r2SCAN-L predicts that C15 TiCr2 (4 GPa) has a mean atomic volume of 12.9 Å^3/atom. In the lab, TiCr2 (P63/mmc) at ambient pressure shows a volume of 14.05 Å³/atom (diffraction).

PET-OMat-S+D3(BJ) (machine-learned potential) predicts that AuAlBrI3 (space group P1) has a mean atomic volume of 36.3 Å^3/atom.

PET-MAD-S 1.6 (machine-learned potential) gives Ti4GaSn (space group P-6m2, no. 187) (-0.5% isotropic strain within the (0001) plane) a mean atomic volume of 17.0 Å^3/atom.

DFT-PBEsol predicts that Fe5Pt4Ni4 (space group I4/m) (at 8 GPa) has a mean atomic volume of 12.0 Å^3/atom.

DFT-PBEsol predicts that BaPb2Hf3O9 (space group Cmmm, no. 65) has a mean atomic volume of 14.1 Å^3/atom.

DFT-PBEsol predicts that Ti4RuAlC2 (space group P-6m2) has a mean atomic volume of 12.9 Å^3/atom.

DFT-PBEsol gives Nb2WTa5 (space group Imm2, no. 44) a mean atomic volume of 17.3 Å^3/atom.

PET-OMat-S (machine-learned potential) predicts that LuBiC3N6 (space group R3, no. 146) has a mean atomic volume of 16.6 Å^3/atom.

DFT-PBEsol predicts that BaPd4O8 (space group R-3m, no. 166) has a mean atomic volume of 15.7 Å^3/atom.

PET-OMat-S (machine-learned potential) predicts that Co2CuIn2 (space group I4/mmm, no. 139) (uniaxial strain ∥ [100]: -1.2%) has a mean atomic volume of 15.3 Å^3/atom.

PET-OMAD-S (machine-learned potential) gives Ta3NbO6 (space group P-1) (+2.4% uniaxial strain along [100]) a mean atomic volume of 13.5 Å^3/atom.

DFT-r2SCAN predicts that Pt5Cu (space group P-62m, no. 189) has a mean atomic volume of 14.9 Å^3/atom.

DFT-PBEsol gives B2 TiNi (space group Pm-3m, no. 221) a mean atomic volume of 13.1 Å^3/atom. As measured, TiNi (P21/m) has a volume of 13.69 Å³/atom (diffraction).

rev-vdW-DF2 predicts that ordered MoSSe0.5Te0.5 (space group P3m1, no. 156) (-3% isotropic strain within the (0001) plane) has a mean atomic volume of 19.2 Å^3/atom.

PET-OMat-S (machine-learned potential) gives PtAg2CuAl4 (space group P3m1, no. 156) a mean atomic volume of 16.2 Å^3/atom.

DFT-PBEsol predicts that CrNiCo4Al2 (space group R-3m, no. 166) has a mean atomic volume of 11.1 Å^3/atom.

MACE-MPA-0 (machine-learned potential) predicts that CoPdNi (space group Imm2) (+1.6% biaxial strain in the (001) plane) has a mean atomic volume of 12.9 Å^3/atom.

SCAN+rVV10 gives CrIrTe (space group Cmcm, no. 63) (6 GPa) a mean atomic volume of 17.9 Å^3/atom.

DFT-PBEsol predicts that SrScO3 (space group Pm-3m, no. 221) has a mean atomic volume of 13.6 Å^3/atom.

DFT-r2SCAN gives MgLa2HfO6 (space group R3) a mean atomic volume of 13.0 Å^3/atom.

DFT-r2SCAN predicts that Rb2O8IBr (space group I-4m2) (at 10 GPa) has a mean atomic volume of 15.3 Å^3/atom.

AM05 predicts that HfSiO4 (space group Cmmm, no. 65) has a mean atomic volume of 10.2 Å^3/atom. As measured, HfSiO4 (I41/amd) has a volume of 10.73 Å³/atom (diffraction).

DFT-PBEsol predicts that ordered LaZn0.25Cd0.5Hg0.25Si (space group C2, no. 5) (1.5 GPa) has a mean atomic volume of 23.2 Å^3/atom.

DFT-r2SCAN predicts that Pd6Cu2B (space group Fm-3m, no. 225) has a mean atomic volume of 13.9 Å^3/atom.

r2SCAN+D3(BJ) gives C6H10INO2 (space group P-1, no. 2) (4 GPa) a mean atomic volume of 8.3 Å^3/atom. As measured, C6H10INO2 (P-1) at ambient pressure has a volume of 10.57 Å³/atom (293 K, diffraction).

DFT-HSE06 predicts that Cs3NaTe4 (space group Immm) (-1.6% uniaxial strain along [001]) has a mean atomic volume of 49.6 Å^3/atom.

DFT-r2SCAN gives Cs2Ca2H2Cl3F (space group Fmmm, no. 69) a mean atomic volume of 25.5 Å^3/atom.

vdW-DF2 predicts that Si3N (space group Cmmm, no. 65) (4.5 GPa) has a mean atomic volume of 23.7 Å^3/atom.

PET-OMat-S (machine-learned potential) predicts that Ba2Mg6Si2Ge (space group Ima2, no. 46) has a mean atomic volume of 26.2 Å^3/atom.

MACE-MPA-0 (machine-learned potential) gives Ba2P2O7 (space group C2/m, no. 12) a mean atomic volume of 17.3 Å^3/atom. As measured, Ba2P2O7 (Pnma) has a volume of 16.36 Å³/atom (296 K, diffraction).

PET-OMat-S (machine-learned potential) gives Ir7Al3 (space group C2/m) (+1% biaxial strain in the (010) plane) a mean atomic volume of 14.4 Å^3/atom.

DFT-PBEsol predicts that W3Mo4 (space group Fmm2, no. 42) (uniaxial strain ∥ [001]: -0.8%) has a mean atomic volume of 15.5 Å^3/atom.